First-principles data

| Formula | Symmetry | System | Functional | Remark | Result | measured |
|---|---|---|---|---|---|---|
| monoclinic Al2CuGaHf3Rh2 | No. 8 | neutral missing rhodium atom (V_Rh), 27-atom cell, from the pure elements | PBEsol | - | formation enthalpy 2.77 eV | - |
| trigonal Al2In2NP3(11-20) | No. 156 | 5.8 Å film | r2SCAN+D4 | - | calculated E_g (direct) 1.392 eV | - |
| orthorhombic ordered In0.5Al0.5P0.5Sb0.5 | No. 25 | - | HSE06 | - | calculated widest gap in the density of states around E_F 0.842 eV; calculated energy of the lowest unoccupied state relative to the highest occupied state 0.842 eV | - |
| hexagonal Ge3Hf3Zr2 | No. 193 | indium atom occupying a germanium lattice site (In_Ge), 1 in 12 | OFR2 | doubtful: it includes the strain energy of another functional's geometry | substitution energy E_sub 1.60 eV | - |
| hexagonal Fe6Ge6Mn(10-11) | No. 191 | 7.5 Å film | r2SCAN | - | total magnetic moment per atom 1.46 Bohr magnetons per atom | - |
| WCr2BiO8 | Cmmm | neutral Cr vacancy, 24-atom cell | r2SCAN | - | density of states N(E) averaged over approximately E_F ± 0.4 eV 0.224 states/eV per atom; spin polarisation in the vicinity of the Fermi level 71.84 %; total magnetic moment per cell 4.11 μ_B; max. atomic spin moment m_s 2.373 μ_B | - |
| tetragonal Sn2V(101) | No. 140 | 8.3 Å film | r2SCAN | - | density of states N(E) averaged over approximately E_F ± 0.2 eV 0.592 states/eV per atom | - |
| orthorhombic AgBi2CuIn2 | No. 22 | - | r2SCAN | - | a-axis lattice constant 5.623 Å; cell length b 9.857 Å; lattice parameter c 10.23 Å; theoretical density 9.591 g/cm^3; average nearest-neighbour interatomic distance 2.941 Å; shortest interatomic distance 2.812 Å | - |
| Ag3Cu | - | (110) surface slab, about 8 Å thick ({100} on the underlying cubic axes), with Zn for the outermost Ag | PBEsol | - | work function Φ 4.30 eV | - |
| cubic Hf3N4 | I-43d | neutral N interstitial, 28-atom cell | HSEsol | - | calculated widest gap in the density of states around E_F 1.013 eV; calculated energy of the lowest unoccupied state relative to the highest occupied state 0.498 eV; total magnetic moment per cell 1 μ_B; max. atomic spin moment m_s 0.288 μ_B | undoped Hf3N4 (I-43d): band gap = 2.05 eV (soft X-ray absorption and emission spectroscopy) |
| tetragonal Al3Ni2Ta(110) | No. 123 | 6.1 Å film | WC | doubtful: it includes the strain energy of another functional's geometry | surface energy σ 2.17 J/m² | - |
| tetragonal Hf2Pt9Sb | No. 123 | neutral missing platinum atom (V_Pt) (site 1 of 4), 24-atom cell | LDA | - | density of states N(E) averaged over approximately E_F ± 0.4 eV 0.401 states/eV per atom | - |